{"formula": "rhombohedral tungsten disulfide", "case": "under an applied pressure of 1 GPa", "xc": "HSE06@PBE", "theoretical smallest direct gap [eV]": 2.488, "lab value": "WS2 (3R, R3m) at ambient pressure: smallest direct gap 2.06 eV (77 K, A exciton transition energy, exciton binding not added)"}
{"formula": "potassium hexabromoselenate (K2SeBr6)", "sg": "Fm-3m, cubic", "xc": "HSE06@PBE", "theoretical smallest direct gap [eV]": 3.004}
{"formula": "Sn4S5Se3", "sg": "Pm", "case": "Pm order with 54% unlike pairs", "xc": "LDA", "theoretical smallest direct gap [eV]": 0.691, "lab value": "SnS1.25Se0.75 (alloy, P-3m1): optical gap 1.71 eV (300 K, piezoreflectance)"}
{"formula": "ordered In0.5Al0.5P", "sg": "P-4m2, tetragonal", "xc": "PBEsol", "theoretical smallest direct gap [eV]": 1.326, "lab value": "In0.5Al0.5P (alloy, F-43m): smallest direct gap 2.61 eV (film, 6e+17 carriers per cm³, p-type cladding layer in laser structure, photoreflectance)"}
{"formula": "ordered Hf0.5Ti0.5O2", "sg": "C2, monoclinic", "case": "-1% (001) biaxial strain", "xc": "B3LYP", "theoretical smallest direct gap [eV]": 4.497}
{"formula": "boron nitride (BN)", "sg": "Fmm2, orthorhombic", "xc": "r2SCAN", "theoretical smallest direct gap [eV]": 5.205, "lab value": "BN (hexagonal (h-BN), P63/mmc): smallest direct gap 6.45 eV (film, doped, 300 K, photocurrent excitation spectroscopy)"}
{"formula": "PbHgSeTe", "sg": "P3m1", "xc": "HSEsol", "remark": "doubtful: the step to a band edge, which was taken from another method's bands, may not hold here", "theoretical smallest direct gap [eV]": 0.608}
{"formula": "rock-salt cesium fluoride", "sg": "Fm-3m, cubic", "case": "under an applied pressure of 1 GPa", "xc": "LDA", "theoretical smallest direct gap [eV]": 6.101}
{"formula": "LaTaN2O", "sg": "Fmmm, orthorhombic", "case": "[010] axis strained uniaxially by +2%", "xc": "PBEsol", "theoretical smallest direct gap [eV]": 0.739, "lab value": "unstrained LaTaN2O (alloy, Imma): band gap 2.0 eV (optical measurement)"}
{"formula": "dipotassium sodium hexafluoroaluminate (K2NaAlF6)", "sg": "Fm-3m, cubic", "case": "-2.25% (111) biaxial strain", "xc": "HSE06@PBE", "theoretical smallest direct gap [eV]": 9.578}
{"formula": "ordered ZnS0.5Se0.5", "sg": "P3m1, trigonal", "case": "biaxially strained by -4.5% in the (0001) plane, cell otherwise fixed", "xc": "PBE0", "theoretical smallest direct gap [eV]": 3.154}
{"formula": "ordered MoSe0.5Te1.5", "case": "free-standing 2D crystal", "xc": "PBE", "theoretical smallest direct gap [eV]": 1.142}